DFT results

We ran r2SCAN meta-GGA on K2O4OsRb2 (C2/m) and found that its maximum on-site magnetic moment is 0.81 μ_B, its μ0M is 0.00 T and its min(E_non-FM) − EFM is -1 meV per magnetic atom.
When AuCuI4 (P42/m) is calculated with HSE06 hybrid DFT, the theoretical electronic band gap is 1.20 eV.
When BaSe4SnTl2 (I-42m) is calculated with r2SCAN+rVV10, the V/N is 30.1 A^3/atom.
When BiHgO2Cl (Pnma) is calculated with r2SCAN+rVV10, the theoretical electronic band gap is 1.78 eV.
We ran r2SCAN meta-GGA on Li4Mn2Sb3 (Cc) and found that its maximum on-site magnetic moment is 4.30 μ_B, its μ0M is 0.52 T, its absolute value of the spin polarization at EF is 100 % and its min(E_non-FM) − EFM is 42 meV per magnetic atom.
We ran r2SCAN meta-GGA on Mg5PrPt4 (Amm2) and found that its V/N is 19.4 A^3/atom.
When O3Sc2 (Immm) (no spin) is calculated with r2SCAN+U, the mass per unit volume is 3.65 g/cc. In experiments on O3Sc2 (cubic, Ia-3), the density is 3.864 g/cm³ (298 K).
We ran r2SCAN meta-GGA on Mg2ZnNi3O6 (P2/m) and found that its total magnetic moment per atom is 0.00 μ_B/atom.
We ran HSE06 hybrid DFT on α-PbO2-type H2Mg and found that its E_f is -0.22 eV/atom. Measurements on H2Mg (phase not stated) find a formation enthalpy of -76 kJ/mol (from standard enthalpy of decomposition to metal and H2).
When O3SrTe (P213) is calculated with DFT (PBE), the theoretical direct band gap is 3.95 eV.
We ran r2SCAN+rVV10 on CrN2Sc (Fmmm) and found that its total magnetic moment per atom is 0.00 μ_B/atom.
When Pt4Se3Cl2 (C2/c) (start: r²SCAN) is calculated with G₀W₀@r2SCAN, the minimum direct G0W0 band gap (r2SCAN starting point) is 1.43 eV and the ΔEg (direct minus fundamental, G0W0 from r²SCAN) is 0.00 eV.
When Mo5P4 (I4/m) is calculated with DFT (PBE), the total magnetic moment per atom is 0.00 μ_B/atom.
We ran r2SCAN meta-GGA on NiAs-type MgS and found that its compression modulus is 79 GPa. As measured, MgS (Fm-3m) has a bulk modulus of 78.9 GPa.
We ran r2SCANh on BaLi2S2 (I4/mmm) and found that its E_f is -1.88 eV/atom.
We ran HSEsol on BCuS3Zn (Cc) and found that its theoretical electronic band gap is 2.75 eV.
When CrKSe (Cmcm) is calculated with r2SCAN meta-GGA, the total magnetic moment per atom is 0.00 μ_B/atom.
We ran r2SCANh on CuFeS2 (I-42d) and found that its theoretical direct band gap is 1.48 eV and its mass per unit volume is 4.17 g/cc. Experiment gives it a density of 4.088 g/cm³ (chalcopyrite). Experiment gives CuFeS2 (I-42d) a smallest direct gap of 0.76 eV (film, spectroscopic ellipsometry).
When CdNi2F7 (P21/c) is calculated with a test of r2SCAN+U's magnetic order (no splitting calculated), the mean AM spin splitting at the HSE06 level is 0.000 eV.
We ran r2SCAN+rVV10 on Cl4RbTl (I41/a) and found that its mass per unit volume is 3.76 g/cc, its formation energy ΔEcp relative to the most competing phases is 16 meV per atom and its cohesive energy (E_coh) is 2.83 eV/atom.
When Pt3WZn (Imm2) (no spin) is calculated with r2SCAN meta-GGA, the shear modulus is 90 GPa and the Young's modulus of elasticity is 242 GPa.
When FeMn2O6Ta (R3) is calculated with r2SCAN meta-GGA, the maximum on-site magnetic moment is 4.03 μ_B, the μ0M is 0.52 T and the min(E_non-FM) − EFM is -197.2 meV per magnetic atom.
We ran DFT (PBE) on Pt2SnTm2 (P4/mbm) (remark: 4f moments left out) and found that its total magnetic moment per atom is 0.00 μ_B/atom.
We ran r2SCAN meta-GGA on Co2La2O5 (Ima2) and found that its theoretical direct band gap is 1.30 eV.
When chalcopyrite AgAlS2 (I-42d) is calculated with DFT (PBE), the mass per unit volume is 3.81 g/cc, the formation energy ΔEcp relative to the most competing phases is -73 meV per atom and the cohesive energy (E_coh) is 3.79 eV/atom. As measured, it has a density of 3.94 g/cm³ (chalcopyrite).
We ran derived from the RPA on formation and cohesion (on PBEsol's orbitals) on BaPd (Cmcm) and found that its RPA formation energy of the compound per Ba atom is -1.13 eV.
We ran r2SCAN meta-GGA on F6IrZn (R-3) and found that its mass per unit volume is 6.20 g/cc, its formation energy ΔEcp relative to the most competing phases is -54 meV per atom and its cohesive energy (E_coh) is 3.75 eV/atom.
When CaMg4CdP4 (P-3m1) is calculated with HSE06 hybrid DFT, the theoretical direct band gap is 2.41 eV.
We ran HSEsol on Cs4Sb2Br3Cl9 (R3m) and found that its theoretical electronic band gap is 0.00 eV.
We ran r2SCAN+rVV10 on BrNU (I4/mmm) and found that its E_exfol is 20.1 meV/Å^2.
When brannerite-type CdO6V2 is calculated with DFT (PBEsol), the magnitude ratio of negative to positive mode contributions to the CTE at 300 K (PBEsol) is 3 %.
We ran HSE06 hybrid DFT on Nb2SeI6 (P-1) and found that its theoretical direct band gap is 1.00 eV.